First-principles data

NiH (space group Fm-3m), (0 0 1) surface, t_film = 11.0 Å / LDA (remark: doubtful: it includes the strain energy of another functional's geometry) / surface energy σ 1.76 J m-2
Pb2SnSe3 (space group P2/m) / HSEsol / calculated E_LUMO − E_HOMO 0.063 eV
HfSSe (space group P3m1), 2D form, 5 ML / PBE+D3(BJ) / ionization potential 5.70 eV
VW (space group Cmmm), (010) surface, 6.6 Å film / PBEsol / calculated VBM–CBM gap 0.00 eV
NaSbO3 (space group Fd-3m), neutral Sb monovacancy, calculated in a cell of 40 atoms / PBE / total spin magnetic moment of the cell 5 μ_B / highest spin moment of any atom 0.600 μ_B
Sb2SSeTe, neutral Te monovacancy (6-fold site) in a sheet, 20-site supercell, all Δμ = 0 relative to the elemental phases / MACE-MPA-0 (machine-learned potential) / defect formation enthalpy ΔHf 1.11 eV
TaTiW2 (space group P2/m), W-site Bi, 6.25% Bi substitution / PBEsol / D(E) averaged from about 0.4 eV below to about 0.4 eV above EF 0.984 states/eV per atom
PtPdGe2 (space group Pmn21), neutral Pd monovacancy, 32-site supercell, all Δμ = 0 relative to the elemental phases / PBEsol / defect formation enthalpy ΔHf 1.43 eV
Ga4Al2P5As (space group Pmm2), Ga-site Cd (site 1 of 4), 12.5% Cd substitution / PBE+D3(BJ) / calculated widest gap in the density of states around EF 1.334 eV / calculated E_LUMO − E_HOMO 0.000 eV
Ni6AsP2 (space group P-6) / PBEsol / cell volume per atom 11.2 Å^3/atom
AgCuAs2S2 (space group Pmn21) / PBEsol / D(E) averaged from about 0.4 eV below to about 0.4 eV above EF 0.099 states/eV per atom
HfTi2VO8 (space group Cmm2), Ti-site Bi (site 2 of 2), sublattice concentration 1/4 / PBEsol / substitution energy E_sub 5.61 eV
Sn2Ge2S3Te (space group Pm), sheet, 2 layers / rev-vdW-DF2 / mean NN distance 2.573 angstrom / thickness between the outermost atoms 18.88 angstrom / mean interlayer spacing ⟨d⟩ 10.83 angstrom
ordered Li2Hf0.5Zr0.5O3 (space group C2) / WC (remark: doubtful: it includes the strain energy of another functional's geometry) / Li2ZrO3–Li2HfO3 mixing energy (C2/c endmembers as reference) 0.014 meV per atom
PtTe2 (space group P-3m1), (10-10) surface, t_film = 14.0 Å / PBE / D(E) averaged from about 0.2 eV below to about 0.2 eV above EF 0.388 states/eV per atom
ordered Cd0.75Zn0.25Se (space group Pmm2) / PBE / ΔEf -0.64 eV per atom
AgInS2 (space group Pna21), (010) surface, 12.3 Å film / HSE06@PBE / calculated VBM–CBM gap 2.07 eV [lab value: bulk AgInS2 (Pna21): band gap = 1.98 eV (300 K, polarized electroreflectance)]
C (space group R-3), (10-11) surface, 4.0-Å-thick slab passivated with hydrogen / PBE / ionization potential 4.66 eV
WMo2 (space group Cmcm) / EAM (force field) / cell volume per atom 15.8 Å^3/atom
ScInAlN3 (space group P3m1), neutral Al monovacancy, 24-site supercell, all Δμ = 0 relative to the elemental phases / r2SCAN (remark: doubtful: it includes the strain energy of another functional's geometry) / defect formation enthalpy ΔHf 7.67 eV
CaZrGa2Pb2 (space group Amm2) / PET-MAD-S 1.6 (machine-learned potential) / K0 52 GPa
Sn3SSe5 (space group Cm), 2D form, 1L / PBEsol+D3 / orientationally averaged effective hole mass (harmonic average) 0.386 m_e
TiGeSi (space group C2/c) / PBE (remark: doubtful: it includes the strain energy of another functional's geometry) / ΔEf -0.46 eV per atom
Ti2HfCN2 (space group Imm2) / PBE / D(E) averaged from about 0.4 eV below to about 0.4 eV above EF 0.349 states/eV per atom
B2NP (space group R3m), (11-20) surface, 5.8 Å film / PBE / mean NN distance 1.578 angstrom / distance between the top and bottom atomic planes of the slab 5.489 angstrom / closest atom–atom distance 1.436 angstrom
PtNiGe2 (space group Pmc21), (0 1 0) surface, t_film = 18.2 Å / PBEsol / work function Φ 4.80 eV
ordered Hf0.5Ti0.5Si (space group P21/m), (0 1 0) surface, t_film = 7.4 Å / PBEsol / work function Φ 3.82 eV
SrSi2, film with its surfaces parallel to the (001) planes, ~8 Å thick / HSE06 / work function Φ 3.73 eV
Be3Cu (space group C2/m), (001) surface, 19.3 Å film / PET-OMAD-S (machine-learned potential) / surface energy σ 2.17 J m-2
TiO2, (110) film, about 13 Å thick / WC / ionization potential 7.39 eV
Ga2YAl2N5 (space group Cm) / r2SCAN (remark: doubtful) / effective mass of electrons 0.46 m_e
ordered Cd0.5Zn0.5S (space group R3m), (11-20) surface, t_film = 11.8 Å / PBE / electron affinity 4.12 eV